Simulation summary

Crystal  Space group  System  Functional  Result  observed
IrF3  R-3c  -  PBEsol  volume 12 Å3/atom  volume 12.13 Å³/atom (diffraction)
ZrNH  F-43m  (110) facet, thickness t = 5.3 Å  HSE06  electron affinity 3.1 eV  -
LaScPd2Ga2  P-3m1  (10-10) facet, thickness t = 3.8 Å  PBEsol+DMFT  largest long-lived d-shell local moment in the paramagnetic state 0.010 μB; largest equal-time local magnetic moment of any d shell 0.716 μB; m*/m_band 1.005  -
Pb2Cd5Te7  P1  neutral missing cadmium atom (site 1 of 5), 28-atom supercell  PBEsol  mean radial shift ⟨Δr⟩ of the defect's first neighbours (negative if inward) -0.323 angstrom; maximum displacement of a host atom from its unrelaxed position 0.816 angstrom  -
Fe3O4  Fd-3m  W substituting for Fe (4-fold site), 1 in 12  PBEsol  length of lattice vector a 8.473 angstrom; mean dopant–neighbour distance over the 4 closest atoms 1.805 angstrom; relative change in volume per atom 16.75 %  -
FeIn3  P42/mnm  -  AM05  volume 20 Å3/atom  -
Y2Co2Ga  Cmmm  (100) facet, thickness t = 7.4 Å  r²SCAN  net magnetization 0.5 Bohr magnetons per atom  -
GaAl4P4As  Cm  -  PBEsol  theoretical minimum vertical band gap 1.721 eV  -
TaWNb2Si4P4  I4mm  -  PBEsol+DMFT  largest long-lived d-shell local moment in the paramagnetic state 0.083 μB; largest equal-time local magnetic moment of any d shell 1.697 μB; m*/m_band 1.018  -
Ba2ZrSnO6  P4/mmm  -  r²SCAN  length of lattice vector a 5.880 angstrom; c lattice constant 4.186 angstrom  -
V3GaO8  Cm  Ti substituting for V (site 1 of 3), 11.1% Ti  r²SCAN  length of lattice vector a 12.04 angstrom; lattice parameter b 3.658 angstrom; c lattice constant 6.465 angstrom; mean dopant–neighbour distance over the 4 closest atoms 1.877 angstrom; relative change in volume per atom 1.012 %  -
Ti5CuSb2  C2/c  zinc-for-copper substitution, 1 in every 4 substituted  HSE06  DOS within ~0.4 eV of EF 0.629 states/eV per atom  -